Compound, Space group, System, observed, Functional, Remark, Result
Cu2AuIn2, P3m1, "+2% biaxial strain in (10-10), no Poisson relaxation", -, DFT (LDA), -, electronic density of states near the Fermi level (within about 0.2 eV) 0.257 states/eV per atom
In2GaAlSe6, R3, -, -, SevenNet-l3i5 (machine-learned potential), -, modulus of rigidity (Hill average) 12.19 GPa; VRH Young's modulus 34.25 GPa; c11 88.21 GPa; c12 56.97 GPa; c13 39.52 GPa; c33 92.25 GPa
In3GaN4, Pm, +0.75% biaxial strain in the (001) plane, -, DFT (LDA), -, mean atomic volume 14.0 Å^3/atom
CoPtAl5, Cm, fixed CoNiAl5 cell, -, DFT-PBEsol, -, electronic density of states near the Fermi level (within about 0.2 eV) 0.390 states/eV per atom
HfZr4C2N3, Cm, -, -, DFT-r2SCAN, doubtful: it includes the strain energy of another functional's geometry, formation energy from the elements -1.65 eV atom⁻¹
SrHfO3, I4/mcm, on the lattice of SrTiO3, "SrHfO3 (Pnma): band gap 6.1 eV (film, spectroscopic ellipsometry)", DFT-PBE, -, calculated E_g (direct) 4.468 eV
TaNb2C3, Amm2, -, -, DFT-PBE, -, mean atomic volume 11.6 Å^3/atom
HfTi5N6, C2/m, "uniaxial [100] strain of +1.6%, laterally clamped", -, AM05, -, calculated band gap 0.00 eV
wurtzite AlSb, -, +1.5% (0001) biaxial strain, -, DFT (LDA), -, lowest optical-branch frequency at the BZ center (negative for an imaginary mode) 45.07 cm^-1
ordered Ge0.375Si0.625, P3m1, -, -, DFT-PBEsol, -, mean atomic volume 21.1 Å^3/atom
rhombohedral KNbO3, R3m, +2% biaxial strain in the (0001) plane, -, DFT (LDA), -, effective mass of electrons 0.64 m_e
CoSi, Fm-3m, -, -, DFT-PBEsol, -, mean atomic volume 12.3 Å^3/atom
ZrWTe8, P422, -, -, WC, -, calculated band gap 0.00 eV
Ba3HgCrO6, C2/c, -, -, PBE+U, -, mean atomic volume 16.4 Å^3/atom
Bi2O2Se, I4/mmm, -, -, DFT-PBEsol, -, c33 126.2 GPa; c44 19.12 GPa
CdI2-type PdTe2, -, -2% (0001) biaxial strain, "unstrained PdTe2 (C6, P-3m1): band gap 0 eV (a metal, no gap)", DFT-PBE, -, calculated band gap 0.00 eV